First-principles data

compound; space group; case; theory; remark; result; measured
1T-PtS2; P-3m1; I substituting for S, 1 in 18; rev-vdW-DF2; -; "cell length a 3.592 Å; lattice parameter c 5.246 Å; mean dopant-site bond length (CN = 3) 2.730 Å; volumetric strain based on volume per atom 5.503 %"; -
lithium metaniobate (LiNbO3); -; (10-11) thin film, approximately 9 Å thick, with Se on the outermost O sites; LDA; -; ionization potential 6.85 eV; -
W2MoS3Se3; Cm; isolated sheet, 1L nanosheet; PBE+D3(BJ); -; "average distance from each atom to its closest neighbor 2.448 Å; vertical height h between the lowest and highest atoms 3.434 Å; cell length a 3.218 Å; b-axis lattice constant 16.71 Å"; -
titanium monosilicide (TiSi); -; (100) thin film, approximately 11 Å thick, with Hf on the outermost Ti sites; PBE; -; workfunction 3.52 eV; -
Mg3Br5Cl; -; isolated sheet; PET-MAD-S 1.6 (machine-learned potential); doubtful: the cell and its end members may not have kept one structure; E_mix (reference: MgCl2 and MgBr2 sheets of the same type) 1.410 meV per atom; -
ZrGeSb; P4/nmm; (100) facet, d_slab = 7.6 Å; PBEsol; doubtful; density of states within about 0.2 eV of the Fermi energy 0.584 states/eV per atom; -
B-ditantalum pentoxide; -; neutral vacant O site (site 2 of 3), supercell size: 28 atoms; LDA; -; "cell spin magnetic moment 0.000 μB; highest spin magnetic moment among all atomic sites 0.000 μB"; -
VMoH; Cm; (010) facet, d_slab = 6.3 Å; AM05; -; surface energy σ 3.06 J m-2; -
hcp Gd; P63/mmc; -; PBE; -; cell volume per atom 33.5 Å³/atom; volume = 33.10 Å³/atom (diffraction)
CuPd; R-3m; -; WC; doubtful; density of states within about 0.4 eV of the Fermi energy 0.651 states/eV per atom; -
hexagonal germanium(IV) oxide; -; neutral vacant Ge site, supercell size: 27 atoms; r2SCAN; -; "calculated largest energy gap near the Fermi level 1.389 eV; calculated HOMO-LUMO energy gap ΔEHL 1.117 eV"; undoped GeO2 (hexagonal, quartz type, P3121): band gap = 6.6 eV
NbRu2Al; P4/mmm; neutral vacant Al site, supercell size: 32 atoms; r2SCAN; -; density of states within about 0.4 eV of the Fermi energy 0.266 states/eV per atom; -
Ga2TeSe; P3m1; isolated sheet, 3-layer stack; LDA; doubtful; conduction band minimum below the vacuum level 4.52 eV; -
Bi3SbTe6; Pm; isolated sheet, 1L nanosheet; HSE06; -; conduction band minimum below the vacuum level 4.21 eV; -
MgZnO2; P-4m2; -; PBE; -; "cell length a 3.284 Å; lattice parameter c 4.551 Å"; -
TiNbSi4; F222; neutral vacant Ti site, supercell size: 36 atoms; r2SCAN; -; density of states within about 0.4 eV of the Fermi energy 0.295 states/eV per atom; -
Ga2AlAs3; P3m1; Si at the Ga position (site 1 of 2), substituted fraction x = 1/8; r2SCAN; -; substitution energy 1.68 eV; -
Au3Cd; Pm-3m; neutral vacant Au site, supercell size: 32 atoms; PBE; -; "average nearest-neighbor outward relaxation at the defect site -0.056 Å; maximum atomic displacement in the host lattice 0.123 Å"; -
SnSi2Ge3; Imm2; (010) facet, 18.2 Å film with H-terminated surfaces; PBE0@PBE; -; ionization potential 4.81 eV; -
L12 PdCu3; Pm-3m; (111) surface, 6.4 Å film; PBE; doubtful; density of states within about 0.2 eV of the Fermi energy 0.361 states/eV per atom; -
Zr3Si3N8; R3; -; PBEsol; -; "crystal density 4.786 g/cm3; average distance from each atom to its closest neighbor 1.808 Å; cell length a 9.183 Å; lattice parameter c 6.698 Å; average bond length from Zr to its 4 closest atoms 2.102 Å"; -
calcite-type aluminium orthoborate; R-3c; Zn at the B position, substituted fraction x = 1/8; PBEsol; -; "cell length a 4.541 Å; lattice parameter c 13.73 Å; mean dopant-site bond length (CN = 3) 1.781 Å; volumetric strain based on volume per atom 2.898 %"; -
BaCaNb2O6; P4mm; Sr at the Ca position, substituted fraction x = 1/4; PBEsol; -; density of states within about 0.4 eV of the Fermi energy 0.271 states/eV per atom; -
Li2AuGa; F-43m; (110) facet, d_slab = 4.4 Å; PBE+rVV10L; -; workfunction 3.21 eV; -
3R-MoS2; R3m; -; PBE+D3(BJ); -; calculated bandgap energy 0.77 eV; -
HfZr3N4; P-6m2; (11-20) facet, d_slab = 4.7 Å; vdW-DF; -; workfunction 3.09 eV; -
HgPbO3; R-3c; N substituting for O, 8.33% N; LDA; -; "cell spin magnetic moment 1.048 μB; highest spin magnetic moment among all atomic sites 0.943 μB"; -
SnPtSe4; P-3m1; neutral Sn-on-Se antisite (next to 3 Pt), supercell size: 24 atoms; r2SCAN+D3(BJ); -; density of states within about 0.4 eV of the Fermi energy 0.261 states/eV per atom; -
zirconium (Zr); -; (111) thin film, approximately 10 Å thick, with Ti on the outermost Zr sites; RPBE; -; workfunction 3.73 eV; -
Ta2SSe3; P3m1; Br at the Se position (site 3 of 3), substituted fraction x = 1/12; r2SCAN+D3(BJ); -; substitution energy -0.62 eV; -
HfNb2; P-3m1; Mn at the Hf position, with 16.7% manganese; r2SCAN; -; density of states within about 0.4 eV of the Fermi energy 1.212 states/eV per atom; -
SrCaSi; Pnma; -; LDA; -; cell volume per atom 28.1 Å³/atom; volume = 30.63 Å³/atom (diffraction)